Relaxed structures from a DFT study of Br on O's site in Sc2O3 (Ia-3)

They can include metastable forms and reference structures, such as a clean host or a free molecule. Learned potentials proposed many of the starting structures, and made any amorphous part.

A periodic cell (BrO47Sc32, charge +1), relaxed in r2SCAN with forces of up to 0.13 eV/Å left:
80
Lattice="0 0 -9.8336 0 9.8336 0 9.8336 0 0" pbc="T T T"
Sc 7.316 2.09 -9.8
Sc 2.46 2.813 -9.821
Sc 4.904 4.917 -9.831
Sc 9.831 4.999 -9.778
Sc 7.357 7.032 -9.827
Sc 0.002 9.828 -9.832
O 3.536 1.279 -8.931
O 6.289 3.622 -8.88
O 1.404 6.219 -8.888
O 8.446 8.543 -8.923
O 8.889 1.394 -8.558
O 3.995 8.409 -8.575
O 6.199 0.918 -8.464
O 0.912 3.531 -8.55
O 5.856 6.285 -8.538
O 3.619 3.969 -8.431
O 8.537 5.865 -8.411
O 1.294 8.88 -8.449
Sc 4.941 2.465 -7.774
Sc 0.005 7.351 -7.762
Sc 2.111 4.929 -7.378
Sc 7.031 4.896 -7.358
Sc 2.847 9.794 -7.424
Sc 7.688 9.815 -7.416
Sc 0.014 2.431 -7.03
Sc 4.915 7.351 -7.035
O 1.358 0.921 -6.381
O 4.112 1.322 -6.295
O 8.558 3.941 -6.262
O 3.635 5.839 -6.306
O 8.817 8.327 -6.287
O 6.195 8.866 -6.324
O 5.86 3.499 -6.195
O 0.931 6.322 -6.196
O 8.447 1.209 -5.897
O 1.44 3.643 -5.9
O 6.315 6.186 -5.859
O 3.525 8.521 -5.87
Sc 2.741 2.215 -5.172
Sc 9.828 9.582 -5.166
Sc 7.383 2.785 -4.888
Sc 0.004 4.913 -4.891
Sc 4.949 4.926 -4.907
Sc 2.479 7.003 -4.919
Sc 7.342 7.698 -4.918
Sc 4.935 9.785 -4.917
O 6.315 1.271 -3.977
O 3.555 3.643 -4.006
O 8.444 6.219 -3.983
O 1.417 8.552 -3.988
Br 0.755 1.673 -3.762
O 3.614 0.95 -3.601
O 3.987 6.303 -3.621
O 5.867 8.421 -3.625
O 8.572 8.904 -3.6
O 8.831 3.601 -3.494
O 6.199 3.971 -3.516
O 1.291 5.853 -3.519
Sc 4.915 2.449 -2.813
Sc 0.002 7.382 -2.816
Sc 7.053 0.001 -2.474
Sc 2.807 4.915 -2.455
Sc 7.691 4.975 -2.455
Sc 2.183 9.761 -2.414
Sc 4.928 7.356 -2.108
Sc 9.677 2.641 -1.758
O 6.177 5.864 -1.379
O 3.649 8.882 -1.403
O 8.507 0.968 -1.35
O 5.837 1.383 -1.3
O 3.961 3.517 -1.298
O 1.272 4.052 -1.323
O 8.882 6.355 -1.282
O 0.962 8.444 -1.298
O 6.323 8.545 -0.954
O 1.377 1.304 -0.938
O 3.516 6.199 -0.94
O 8.334 3.737 -0.796
Sc 2.466 7.71 -0.001
Sc 4.929 9.822 -0.02

A periodic cell (BrO47Sc32, charge -1), relaxed in r2SCAN with forces of up to 0.28 eV/Å left:
80
Lattice="0 0 -9.8336 0 9.8336 0 9.8336 0 0" pbc="T T T"
Sc 4.932 0.007 -9.821
Sc 7.282 2.093 -9.757
Sc 0.025 4.985 -9.755
Sc 7.373 7.036 -9.822
Sc 2.476 7.684 -9.815
Sc 0.009 9.824 -9.81
O 3.519 1.3 -8.926
O 6.267 3.631 -8.867
O 1.415 6.203 -8.886
O 8.459 8.536 -8.906
O 3.602 4.085 -8.615
O 5.88 6.301 -8.556
O 4.001 8.414 -8.564
O 8.881 1.385 -8.545
O 0.922 3.502 -8.537
O 6.197 0.898 -8.448
O 8.554 5.863 -8.404
O 1.303 8.866 -8.443
Sc 4.779 2.589 -7.668
Sc 0.044 7.321 -7.739
Sc 7.044 4.887 -7.36
Sc 2.867 9.795 -7.406
Sc 7.68 9.815 -7.405
Sc 2.208 4.771 -7.273
Sc 0.006 2.437 -7.016
Sc 4.934 7.348 -7.033
O 1.36 0.921 -6.399
O 4.195 1.18 -6.302
O 8.553 3.952 -6.266
O 3.633 5.925 -6.33
O 8.849 8.334 -6.262
O 6.222 8.837 -6.306
O 5.972 3.467 -6.194
O 0.938 6.31 -6.175
O 8.463 1.206 -5.882
O 6.313 6.161 -5.875
O 3.527 8.515 -5.851
O 1.288 3.636 -5.818
Sc 2.81 2.31 -5.32
Sc 0.009 9.614 -5.134
Sc 4.839 4.799 -5.031
Sc 7.395 2.777 -4.873
Sc 9.82 4.922 -4.893
Sc 2.48 7.007 -4.919
Sc 7.34 7.668 -4.921
Sc 4.935 9.768 -4.896
O 6.345 1.249 -3.957
O 8.429 6.22 -3.951
O 1.422 8.554 -3.966
O 3.526 3.618 -3.926
Br 0.87 1.692 -3.749
O 3.666 0.909 -3.566
O 3.969 6.29 -3.636
O 5.897 8.393 -3.612
O 8.581 8.901 -3.582
O 8.824 3.593 -3.487
O 6.188 3.949 -3.525
O 1.277 5.865 -3.499
Sc 4.914 2.433 -2.814
Sc 0.002 7.376 -2.796
Sc 2.808 4.909 -2.467
Sc 7.673 4.958 -2.46
Sc 7.059 9.823 -2.459
Sc 2.204 9.768 -2.407
Sc 4.923 7.349 -2.127
Sc 9.664 2.62 -1.763
O 6.197 5.895 -1.405
O 3.655 8.873 -1.384
O 8.503 0.957 -1.328
O 5.844 1.38 -1.283
O 3.979 3.51 -1.318
O 1.265 4.04 -1.325
O 8.894 6.342 -1.269
O 0.972 8.437 -1.285
O 3.527 6.206 -0.967
O 1.365 1.294 -0.927
O 6.325 8.547 -0.94
O 8.331 3.724 -0.791
Sc 2.463 2.826 -0.006
Sc 4.933 4.915 -0.036

A periodic cell (BrO47Sc32, atomic moments summing to 0.7 μB), relaxed in r2SCAN:
80
Lattice="0 0 -9.8336 0 9.8336 0 9.8336 0 0" pbc="T T T"
Sc 4.928 0.004 -9.832
Sc 7.292 2.096 -9.776
Sc 0.006 4.992 -9.771
Sc 7.361 7.037 -9.822
Sc 2.468 7.697 -9.83
Sc 0.003 9.827 -9.823
O 3.513 1.293 -8.926
O 6.273 3.63 -8.871
O 1.411 6.206 -8.883
O 8.449 8.544 -8.915
O 8.878 1.392 -8.555
O 0.916 3.515 -8.55
O 3.997 8.409 -8.572
O 3.608 4.038 -8.542
O 5.864 6.293 -8.548
O 1.294 8.87 -8.452
O 6.188 0.921 -8.448
O 8.543 5.867 -8.408
Sc 0.022 7.34 -7.75
Sc 4.852 2.526 -7.721
Sc 7.033 4.892 -7.359
Sc 2.856 9.783 -7.415
Sc 7.679 9.82 -7.408
Sc 2.143 4.862 -7.338
Sc 0 2.441 -7.029
Sc 4.921 7.346 -7.034
O 1.362 0.936 -6.407
O 4.172 1.211 -6.309
O 8.544 3.948 -6.27
O 3.633 5.869 -6.315
O 8.837 8.34 -6.274
O 6.209 8.844 -6.316
O 5.906 3.49 -6.188
O 0.932 6.321 -6.189
O 8.453 1.215 -5.891
O 1.34 3.66 -5.875
O 6.311 6.173 -5.864
O 3.523 8.505 -5.864
Sc 2.79 2.279 -5.283
Sc 0.005 9.612 -5.148
Sc 4.902 4.874 -4.954
Sc 7.386 2.782 -4.882
Sc 9.82 4.919 -4.897
Sc 2.474 7.005 -4.921
Sc 7.346 7.686 -4.921
Sc 4.931 9.77 -4.905
O 6.329 1.26 -3.966
O 3.541 3.64 -3.967
O 8.435 6.224 -3.966
O 1.418 8.561 -3.982
Br 0.843 1.715 -3.768
O 3.644 0.933 -3.589
O 3.976 6.302 -3.631
O 5.889 8.403 -3.617
O 8.579 8.911 -3.591
O 8.816 3.599 -3.5
O 6.187 3.964 -3.518
O 1.279 5.862 -3.513
Sc 4.909 2.441 -2.815
Sc 0.002 7.385 -2.807
Sc 2.802 4.912 -2.465
Sc 7.68 4.969 -2.459
Sc 7.053 9.83 -2.466
Sc 2.197 9.771 -2.418
Sc 4.925 7.356 -2.118
Sc 9.668 2.626 -1.771
O 6.187 5.885 -1.391
O 3.653 8.882 -1.394
O 8.503 0.967 -1.342
O 5.836 1.384 -1.291
O 3.964 3.515 -1.315
O 1.262 4.049 -1.33
O 8.886 6.352 -1.275
O 0.966 8.442 -1.293
O 3.518 6.204 -0.959
O 1.366 1.303 -0.943
O 6.318 8.552 -0.942
O 8.333 3.73 -0.798
Sc 2.459 2.824 -0.006
Sc 4.915 4.919 -0.021

A periodic cell (BrO47Sc32, charge +3), relaxed in r2SCAN with forces of up to 0.11 eV/Å left:
80
Lattice="0 0 -9.8336 0 9.8336 0 9.8336 0 0" pbc="T T T"
Sc 7.293 2.077 -9.8
Sc 2.506 2.82 -9.811
Sc 4.907 4.924 -9.82
Sc 0.011 5.016 -9.778
Sc 7.352 7.045 -9.803
Sc 2.478 7.702 -9.811
Sc 9.817 9.769 -9.799
O 3.534 1.281 -8.915
O 6.298 3.622 -8.887
O 1.405 6.228 -8.878
O 8.432 8.537 -8.89
O 8.892 1.394 -8.566
O 0.925 3.527 -8.576
O 3.986 8.423 -8.556
O 6.199 0.911 -8.459
O 5.859 6.29 -8.539
O 3.632 3.972 -8.432
O 8.547 5.861 -8.403
O 1.281 8.892 -8.415
Sc 4.946 2.456 -7.787
Sc 9.83 7.363 -7.752
Sc 7.038 4.901 -7.371
Sc 2.148 4.958 -7.402
Sc 2.827 9.802 -7.403
Sc 7.673 9.803 -7.401
Sc 0.011 2.45 -7.062
Sc 4.918 7.356 -7.036
O 1.364 0.963 -6.27
O 4.118 1.326 -6.29
O 3.646 5.85 -6.279
O 6.186 8.871 -6.286
O 5.822 3.509 -6.208
O 8.546 3.925 -6.243
O 0.955 6.364 -6.201
O 8.816 8.327 -6.25
O 8.445 1.208 -5.892
O 1.438 3.694 -5.934
O 6.333 6.187 -5.869
O 3.51 8.53 -5.871
Sc 2.78 2.293 -5.215
Sc 9.798 9.594 -5.126
Sc 7.27 2.708 -5.01
Sc 0.035 5.022 -5.007
Sc 4.978 4.967 -4.893
Sc 2.498 7.037 -4.899
Sc 7.329 7.677 -4.893
Sc 4.893 9.761 -4.913
O 6.229 1.251 -3.984
O 3.609 3.68 -3.998
O 1.391 8.628 -3.953
O 8.441 6.119 -3.948
Br 0.594 1.999 -3.838
O 3.411 1.032 -3.619
O 9.063 3.236 -3.576
O 3.992 6.32 -3.611
O 5.849 8.42 -3.615
O 8.558 8.878 -3.581
O 6.338 3.916 -3.53
O 1.285 5.872 -3.539
Sc 4.911 2.462 -2.803
Sc 9.829 7.373 -2.788
Sc 2.805 4.931 -2.451
Sc 7.03 9.82 -2.467
Sc 7.667 4.988 -2.367
Sc 2.176 9.748 -2.36
Sc 4.926 7.365 -2.096
Sc 9.756 2.537 -1.536
O 6.192 5.857 -1.387
O 3.646 8.887 -1.406
O 8.514 0.928 -1.343
O 5.827 1.373 -1.303
O 3.981 3.535 -1.298
O 1.285 4.038 -1.329
O 8.873 6.356 -1.262
O 0.962 8.411 -1.266
O 1.406 1.261 -0.926
O 3.526 6.204 -0.935
O 6.314 8.542 -0.945
O 8.346 3.719 -0.833
Sc 4.925 9.813 -0.002

A periodic cell (BrO47Sc32, charge +2, atomic moments summing to 0.9 μB), relaxed in r2SCAN with forces of up to 0.20 eV/Å left:
80
Lattice="0 0 -9.8336 0 9.8336 0 9.8336 0 0" pbc="T T T"
Sc 7.303 2.08 -9.796
Sc 2.482 2.816 -9.819
Sc 4.906 4.917 -9.827
Sc 0.007 5.009 -9.776
Sc 7.358 7.04 -9.816
Sc 2.472 7.706 -9.833
Sc 9.827 9.798 -9.818
O 3.533 1.279 -8.929
O 6.291 3.62 -8.884
O 1.409 6.223 -8.885
O 8.442 8.541 -8.913
O 8.888 1.389 -8.564
O 0.922 3.53 -8.565
O 3.989 8.413 -8.573
O 6.195 0.91 -8.465
O 5.859 6.286 -8.544
O 3.628 3.966 -8.436
O 8.543 5.866 -8.409
O 1.29 8.881 -8.442
Sc 4.944 2.456 -7.778
Sc 0.003 7.356 -7.758
Sc 2.133 4.941 -7.394
Sc 7.038 4.894 -7.369
Sc 2.835 9.797 -7.419
Sc 7.679 9.804 -7.412
Sc 0.015 2.437 -7.052
Sc 4.918 7.352 -7.041
O 1.355 0.935 -6.345
O 4.109 1.322 -6.294
O 8.558 3.93 -6.262
O 3.641 5.846 -6.295
O 8.82 8.327 -6.271
O 6.193 8.863 -6.307
O 5.845 3.502 -6.203
O 0.945 6.339 -6.201
O 8.441 1.204 -5.905
O 1.45 3.662 -5.926
O 6.325 6.183 -5.87
O 3.521 8.526 -5.877
Sc 2.75 2.239 -5.184
Sc 9.815 9.592 -5.146
Sc 7.331 2.736 -4.964
Sc 0.031 4.961 -4.957
Sc 4.964 4.943 -4.905
Sc 2.49 7.024 -4.913
Sc 7.339 7.681 -4.909
Sc 4.917 9.774 -4.918
O 6.281 1.26 -3.981
O 3.583 3.656 -4.005
O 8.443 6.161 -3.966
O 1.408 8.598 -3.975
Br 0.675 1.825 -3.79
O 3.541 0.981 -3.607
O 3.989 6.308 -3.622
O 5.861 8.42 -3.626
O 8.566 8.885 -3.591
O 8.871 3.493 -3.523
O 6.263 3.951 -3.521
O 1.29 5.867 -3.531
Sc 4.915 2.45 -2.811
Sc 0.001 7.378 -2.804
Sc 2.806 4.92 -2.459
Sc 7.045 9.824 -2.473
Sc 7.675 4.982 -2.4
Sc 2.174 9.775 -2.397
Sc 4.926 7.363 -2.111
Sc 9.722 2.585 -1.647
O 6.187 5.861 -1.384
O 3.64 8.887 -1.415
O 8.508 0.95 -1.344
O 5.835 1.376 -1.303
O 3.971 3.525 -1.302
O 1.279 4.05 -1.324
O 8.881 6.354 -1.274
O 0.964 8.434 -1.291
O 6.314 8.541 -0.953
O 1.386 1.288 -0.938
O 3.526 6.201 -0.944
O 8.345 3.726 -0.81
Sc 4.923 9.817 -0.018

A periodic cell (BrO47Sc32, charge +5), relaxed in r2SCAN:
80
Lattice="0 0 -9.8336 0 9.8336 0 9.8336 0 0" pbc="T T T"
Sc 0.008 0.025 -9.804
Sc 4.963 0.013 -9.817
Sc 7.367 2.121 -9.772
Sc 0.011 4.914 -9.829
Sc 4.924 4.934 -9.817
Sc 2.497 7.691 -9.77
O 3.557 1.34 -8.983
O 6.322 3.647 -8.886
O 1.375 6.209 -8.884
O 8.444 8.542 -8.936
O 0.96 3.526 -8.541
O 8.509 5.79 -8.47
O 5.845 6.33 -8.524
O 3.995 8.486 -8.533
O 6.216 0.944 -8.426
O 8.888 1.369 -8.42
O 3.623 4.006 -8.43
O 1.265 8.916 -8.176
Sc 9.727 7.252 -7.855
Sc 4.962 2.524 -7.764
Sc 2.963 0.12 -7.508
Sc 7.017 4.911 -7.372
Sc 2.158 4.976 -7.388
Sc 7.686 9.746 -7.448
Sc 0.064 2.556 -7.05
Sc 4.899 7.366 -7.045
O 4.074 1.409 -6.259
O 8.542 3.936 -6.277
O 3.657 5.867 -6.261
O 8.866 8.402 -6.268
O 6.14 8.902 -6.297
O 1.362 1.032 -6.226
O 5.844 3.55 -6.184
O 0.978 6.558 -6.161
O 1.414 3.738 -5.859
O 6.33 6.217 -5.858
O 3.29 8.593 -5.861
Sc 0.993 8.869 -5.894
O 8.411 1.237 -5.614
Sc 2.689 2.271 -5.102
Sc 7.313 7.699 -4.969
Sc 4.969 4.95 -4.885
Sc 9.828 4.977 -4.917
Sc 4.883 9.826 -4.889
Sc 7.274 2.917 -4.843
Sc 2.606 6.901 -4.798
Br 9.395 0.511 -4.363
O 6.219 1.326 -3.962
O 3.559 3.693 -3.971
O 8.475 6.307 -3.928
O 1.409 8.553 -3.897
O 3.425 1.028 -3.593
O 8.967 3.521 -3.622
O 4.056 6.295 -3.56
O 5.886 8.472 -3.61
O 8.492 9.08 -3.564
O 6.228 4.008 -3.479
O 1.31 5.857 -3.491
Sc 4.871 2.505 -2.783
Sc 0.087 7.301 -2.724
Sc 6.896 0.09 -2.357
Sc 2.829 4.925 -2.396
Sc 7.733 4.975 -2.426
Sc 2.235 9.735 -2.339
Sc 4.968 7.366 -2.071
Sc 9.727 2.575 -1.99
O 1.272 3.999 -1.382
O 6.226 5.862 -1.371
O 3.68 8.884 -1.362
O 8.525 0.942 -1.343
O 5.829 1.441 -1.257
O 3.969 3.556 -1.275
O 8.916 6.318 -1.262
O 0.975 8.434 -1.182
O 1.369 1.31 -1.115
O 8.43 3.643 -0.909
O 3.534 6.23 -0.899
O 6.324 8.566 -0.918
Sc 2.468 2.839 -0.032
Sc 7.347 7.014 -0.007

A periodic cell (BrO47Sc32, charge +4, atomic moments summing to 0.8 μB), relaxed in r2SCAN with forces of up to 0.12 eV/Å left:
80
Lattice="0 0 -9.8336 0 9.8336 0 9.8336 0 0" pbc="T T T"
Sc -0.001 0.021 -9.812
Sc 4.953 0.02 -9.823
Sc 7.372 2.123 -9.781
Sc 0.013 4.912 -9.821
Sc 4.932 4.938 -9.822
Sc 2.5 7.695 -9.767
O 3.55 1.341 -8.975
O 6.323 3.656 -8.889
O 1.382 6.211 -8.882
O 8.448 8.55 -8.925
O 8.907 1.388 -8.482
O 0.971 3.527 -8.548
O 8.516 5.81 -8.472
O 5.851 6.34 -8.526
O 3.998 8.487 -8.531
O 6.214 0.951 -8.434
O 3.63 4.005 -8.444
O 1.257 8.919 -8.182
Sc 4.963 2.523 -7.763
Sc 9.748 7.273 -7.833
Sc 2.938 0.108 -7.494
Sc 7.024 4.931 -7.373
Sc 2.164 4.971 -7.397
Sc 7.693 9.79 -7.425
Sc 0.055 2.535 -7.041
Sc 4.915 7.382 -7.036
O 4.065 1.425 -6.256
O 8.557 3.996 -6.288
O 3.669 5.87 -6.28
O 6.153 8.912 -6.283
O 1.38 1.035 -6.243
O 5.855 3.564 -6.195
O 0.981 6.563 -6.154
O 8.844 8.394 -6.248
O 8.407 1.373 -5.878
O 1.425 3.731 -5.879
O 3.306 8.606 -5.863
O 6.338 6.234 -5.843
Sc 0.916 8.957 -5.785
Sc 2.664 2.258 -5.093
Sc 7.303 2.903 -4.886
Sc 0.01 4.976 -4.922
Sc 4.972 4.951 -4.891
Sc 7.338 7.699 -4.915
Sc 4.881 9.829 -4.897
Sc 2.607 6.91 -4.818
Br 9.061 0.537 -4.227
O 6.209 1.324 -3.985
O 3.567 3.687 -3.981
O 8.479 6.244 -3.939
O 1.457 8.502 -3.893
O 3.425 1.027 -3.59
O 8.979 3.517 -3.635
O 4.064 6.292 -3.565
O 5.864 8.482 -3.61
O 6.234 3.998 -3.493
O 1.338 5.825 -3.514
O 8.564 8.82 -3.262
Sc 4.88 2.496 -2.796
Sc 0.113 7.278 -2.71
Sc 6.916 0.065 -2.366
Sc 2.835 4.919 -2.412
Sc 7.735 4.965 -2.435
Sc 2.212 9.725 -2.367
Sc 4.957 7.374 -2.073
Sc 9.73 2.561 -2.003
O 1.275 3.998 -1.387
O 6.228 5.871 -1.378
O 3.67 8.893 -1.368
O 8.517 0.956 -1.325
O 5.83 1.431 -1.268
O 3.979 3.555 -1.28
O 8.92 6.303 -1.259
O 0.993 8.422 -1.173
O 1.37 1.305 -1.126
O 8.436 3.641 -0.92
O 3.535 6.229 -0.905
O 6.313 8.566 -0.916
Sc 2.463 2.832 -0.041
Sc 7.365 7.025 -0.009

A periodic cell (BrO47Sc32, charge +5), relaxed in r2SCAN with forces of up to 0.32 eV/Å left:
80
Lattice="0 0 -9.8336 0 9.8336 0 9.8336 0 0" pbc="T T T"
Sc 4.926 0.006 -9.806
Sc 7.349 2.139 -9.792
Sc 2.533 2.846 -9.812
Sc 4.936 4.937 -9.815
Sc 0.027 4.985 -9.758
Sc 7.373 7.024 -9.826
Sc 2.504 7.701 -9.792
Sc 0.065 9.825 -9.788
O 8.454 8.565 -8.955
O 3.545 1.306 -8.928
O 6.339 3.63 -8.898
O 1.426 6.223 -8.861
O 6.217 0.942 -8.454
O 8.879 1.371 -8.476
O 0.963 3.521 -8.533
O 5.872 6.315 -8.537
O 3.991 8.46 -8.546
O 3.652 3.996 -8.429
O 8.547 5.853 -8.425
O 1.267 8.94 -8.333
Sc 4.948 2.488 -7.764
Sc 9.826 7.315 -7.792
Sc 7.667 9.744 -7.471
Sc 2.886 0.027 -7.429
Sc 7.039 4.927 -7.38
Sc 2.158 4.954 -7.372
Sc 0.063 2.521 -7.033
Sc 4.907 7.367 -7.048
O 4.068 1.399 -6.257
O 8.53 3.908 -6.263
O 3.648 5.869 -6.284
O 8.798 8.326 -6.309
O 6.169 8.9 -6.305
O 1.403 1.023 -6.247
O 5.822 3.561 -6.217
O 0.941 6.397 -6.171
O 1.413 3.691 -5.86
O 6.327 6.209 -5.865
O 3.445 8.559 -5.875
O 8.661 1.14 -5.605
Sc 0.406 9.342 -5.444
Sc 2.69 2.258 -5.095
Sc 7.218 2.857 -4.959
Sc 0.03 4.971 -4.952
Sc 7.307 7.684 -4.962
Sc 4.946 4.978 -4.899
Sc 2.532 6.991 -4.891
Sc 4.857 9.799 -4.931
O 6.146 1.306 -4.024
O 3.579 3.695 -3.975
O 8.466 6.243 -3.926
O 1.429 8.572 -3.922
Br 8.909 1.038 -3.691
O 3.413 1.036 -3.587
O 9.074 3.303 -3.617
O 4.015 6.334 -3.605
O 5.866 8.449 -3.621
O 8.603 9.014 -3.624
O 6.281 3.973 -3.539
O 1.302 5.856 -3.506
Sc 4.872 2.492 -2.803
Sc 0.079 7.311 -2.736
Sc 2.857 4.963 -2.434
Sc 7.718 4.965 -2.409
Sc 2.217 9.752 -2.364
Sc 6.818 9.819 -2.401
Sc 4.942 7.346 -2.086
Sc 0.088 2.709 -1.835
O 8.62 0.938 -1.529
O 6.236 5.849 -1.391
O 3.675 8.895 -1.389
O 5.863 1.403 -1.288
O 4.003 3.557 -1.283
O 1.355 4.111 -1.299
O 8.916 6.32 -1.259
O 0.98 8.437 -1.224
O 1.423 1.337 -1.063
O 8.473 3.662 -0.876
O 3.562 6.231 -0.916
O 6.304 8.546 -0.922

A periodic cell (BrO47Sc32, charge +3), relaxed in r2SCAN with forces of up to 0.14 eV/Å left:
80
Lattice="0 0 -9.8336 0 9.8336 0 9.8336 0 0" pbc="T T T"
Sc 4.955 0.031 -9.822
Sc 7.38 2.13 -9.785
Sc 0.015 4.886 -9.824
Sc 4.94 4.944 -9.821
Sc 2.515 7.696 -9.754
O 3.546 1.342 -8.967
O 6.332 3.67 -8.886
O 1.392 6.198 -8.892
O 8.452 8.556 -8.946
O 8.929 1.392 -8.522
O 0.974 3.523 -8.548
O 8.52 5.812 -8.49
O 5.857 6.357 -8.525
O 4.006 8.499 -8.521
O 6.219 0.962 -8.434
O 3.635 4.01 -8.446
O 1.261 8.918 -8.187
Sc 9.754 7.277 -7.853
Sc 4.969 2.534 -7.761
Sc 2.925 0.109 -7.479
Sc 2.165 4.966 -7.395
Sc 7.031 4.96 -7.363
Sc 7.71 9.821 -7.408
Sc 0.025 2.524 -7.021
Sc 4.937 7.401 -7.021
O 4.058 1.442 -6.256
O 8.565 4.055 -6.293
O 3.683 5.874 -6.286
O 8.835 8.336 -6.297
O 6.167 8.936 -6.272
O 1.372 1.024 -6.231
O 5.864 3.582 -6.205
O 0.995 6.556 -6.169
O 8.39 1.429 -5.959
O 1.425 3.724 -5.882
O 3.323 8.611 -5.859
O 6.349 6.266 -5.822
Sc 0.861 8.969 -5.76
Sc 2.65 2.255 -5.088
Sc 4.884 0.012 -4.896
Sc 7.333 2.888 -4.914
Sc 0.013 4.985 -4.925
Sc 4.992 4.958 -4.888
Sc 7.376 7.731 -4.868
Sc 2.605 6.916 -4.829
Br 8.88 0.396 -4.248
O 6.159 1.354 -3.99
O 3.572 3.691 -3.986
O 8.488 6.223 -3.95
O 1.459 8.489 -3.897
O 3.407 1.03 -3.586
O 8.98 3.515 -3.645
O 4.067 6.297 -3.569
O 5.85 8.497 -3.609
O 6.239 4.001 -3.498
O 1.358 5.811 -3.529
O 8.56 8.702 -3.023
Sc 4.885 2.501 -2.801
Sc 0.12 7.27 -2.675
Sc 7.74 4.956 -2.453
Sc 6.928 0.058 -2.376
Sc 2.84 4.919 -2.416
Sc 2.199 9.718 -2.375
Sc 4.957 7.38 -2.073
Sc 9.723 2.533 -2.034
O 1.276 3.984 -1.4
O 6.23 5.874 -1.385
O 3.67 8.902 -1.368
O 8.507 0.977 -1.318
O 5.831 1.436 -1.266
O 3.98 3.56 -1.275
O 8.925 6.273 -1.252
O 1.024 8.405 -1.155
O 1.371 1.301 -1.136
O 8.441 3.632 -0.939
O 3.541 6.233 -0.905
O 6.296 8.57 -0.908
Sc 9.821 0.02 -0.001
Sc 2.458 2.829 -0.04
Sc 7.374 7.032 -0.026

A periodic cell (BrO47Sc32, charge +3), relaxed in r2SCAN with forces of up to 0.12 eV/Å left:
80
Lattice="0 0 -9.8336 0 9.8336 0 9.8336 0 0" pbc="T T T"
Sc 4.945 0.022 -9.83
Sc 9.815 0.006 -9.809
Sc 7.37 2.12 -9.794
Sc 0.004 4.904 -9.811
Sc 4.934 4.932 -9.819
Sc 2.494 7.693 -9.767
O 3.545 1.336 -8.964
O 6.326 3.661 -8.89
O 1.371 6.215 -8.878
O 8.453 8.541 -8.925
O 8.951 1.408 -8.594
O 6.201 0.957 -8.464
O 0.955 3.538 -8.542
O 8.508 5.819 -8.479
O 5.842 6.346 -8.532
O 3.987 8.488 -8.536
O 3.626 4.004 -8.439
O 1.251 8.916 -8.168
Sc 4.974 2.521 -7.76
Sc 9.736 7.287 -7.82
Sc 2.925 0.102 -7.484
Sc 7.688 0.032 -7.388
Sc 7.018 4.944 -7.364
Sc 2.139 4.954 -7.389
Sc 9.781 2.511 -7.031
Sc 4.909 7.383 -7.035
O 4.06 1.426 -6.254
O 8.558 4.098 -6.275
O 3.674 5.854 -6.286
O 6.138 8.912 -6.288
O 1.357 1.044 -6.241
O 5.852 3.571 -6.205
O 0.973 6.552 -6.151
O 8.846 8.428 -6.226
O 8.227 1.484 -6.137
O 1.405 3.722 -5.87
O 3.316 8.599 -5.863
O 6.338 6.252 -5.842
Sc 0.886 8.985 -5.746
Sc 2.649 2.261 -5.1
Sc 7.356 2.821 -4.95
Sc 5.002 4.936 -4.888
Sc 0.006 4.974 -4.92
Sc 7.35 7.727 -4.93
Sc 4.882 9.829 -4.9
Sc 2.606 6.891 -4.829
O 6.208 1.297 -3.974
O 3.573 3.682 -3.987
Br 9.339 0.571 -3.929
O 8.478 6.272 -3.924
O 1.5 8.441 -3.885
O 3.415 1.023 -3.596
O 9.009 3.488 -3.642
O 4.071 6.283 -3.566
O 5.883 8.47 -3.611
O 6.245 3.975 -3.501
O 1.35 5.803 -3.505
O 8.619 8.852 -3.267
Sc 4.894 2.496 -2.809
Sc 0.129 7.252 -2.7
Sc 7.73 4.947 -2.453
Sc 6.917 0.067 -2.38
Sc 2.846 4.903 -2.41
Sc 2.19 9.733 -2.373
Sc 4.959 7.368 -2.075
Sc 9.742 2.544 -1.982
O 1.28 3.995 -1.378
O 6.228 5.862 -1.383
O 3.663 8.892 -1.381
O 8.49 0.938 -1.313
O 5.819 1.423 -1.283
O 3.982 3.545 -1.276
O 8.916 6.294 -1.259
O 1 8.407 -1.182
O 1.377 1.301 -1.088
O 8.427 3.641 -0.931
O 3.534 6.226 -0.903
O 6.304 8.565 -0.922
Sc 2.453 2.831 -0.018
Sc 7.368 7.033 -0.009
